Computed values

## CsPbBr2I in P4/mmm, [110] axis strained uniaxially by +0.8%
LDA results
calculated band gap: 1.2 eV

## In4AlP2Sb3 in Imm2, -0.5% biaxial strain in the (001) plane
LDA results
remark: doubtful: the gap is so narrow that the bands may be crossed or inverted
calculated band gap: 0.0 eV

## WCl6 (tungsten hexachloride) in Im-3m, ε_biax = +1% in the (001) plane, all other strains zero
HSE06 results
calculated band gap: 2.6 eV

## HfSi3O8 in P2/m
LDA results
calculated band gap: 1.7 eV

## Ga3P2As in P3m1
PBE+D3 results
calculated band gap: 1.3 eV

## SrAuAs (strontium gold arsenide) in P63/mmc, ε_biax = +3% in the (10-10) plane, all other strains zero
PBE results
calculated band gap: 0.0 eV

## Sr2BiTaO6 (strontium bismuth tantalum oxide) in Pmm2
r²SCAN results
calculated band gap: 2.1 eV

## Hf2N2S in P63/mmc, -1.5% isotropic strain within the (0001) plane
RPBE results
calculated band gap: 1.0 eV

## TaNb3As2P2 in Cm
r2SCAN+rVV10 results
calculated band gap: 0.0 eV

## LaFeO3 (lanthanum ferrite) in Pm-3m, with the lattice vectors of LaAlO3
PBE results
calculated band gap: 0.0 eV

## LaYO3 (lanthanum yttrium oxide) in P3m1
HSE06@PBE results
calculated band gap: 5.9 eV

## ZnGeN2 (zinc germanium nitride) in R3m, +1.6% isotropic strain within the (0001) plane
LDA results
calculated band gap: 0.0 eV
experimental value: unstrained ZnGeN2 (orthorhombic, Pna21): band gap 3.3 eV

## PbI2 (lead iodide), 2D slab
rSCAN results
calculated band gap: 2.9 eV

## SnPt2S6 in P-3m1
PBE results
calculated band gap: 0.3 eV

## BiSb3Te6, 2D slab
HSEsol results
calculated band gap: 1.0 eV

## Sc2InAlN4 (scandium indium aluminum nitride) in Cmmm, [100] axis strained uniaxially by +1%
LAK results
calculated band gap: 1.5 eV

## MnP-type NiSi in Pnma, -1% biaxial strain in the (010) plane
PBEsol results
calculated band gap: 0.0 eV
experimental value: unstrained NiSi (Pnma): band gap 0 eV (a metal, no gap)

## Zn2As2O7 (zinc pyroarsenate) in C2/m
PBEsol results
calculated band gap: 1.9 eV

## Zn2SeTe in P3m1
GLLB-SC results
calculated band gap: 1.1 eV
experimental value: ZnSe0.5Te0.5 (alloy, F-43m): band gap 2.3 eV

## rhombohedral rubidium germanium iodide
GW (G0W0@PBE) results
calculated band gap: 0.7 eV

## Na2S (sodium sulfide) in P63/mmc
HSE06@PBE results
calculated band gap: 2.6 eV

## CdNiCl4 (cadmium nickel chloride), 2D slab
HSE06 results
calculated band gap: 4.4 eV

## CdTe (cadmium telluride)
PBE0 results
calculated band gap: 1.9 eV
experimental value: band gap 1.5 eV (zinc blende)

## Pt4Ni2Ge2Si in Amm2, ε_biax = -3% in the (001) plane, all other strains zero
rSCAN results
calculated band gap: 0.0 eV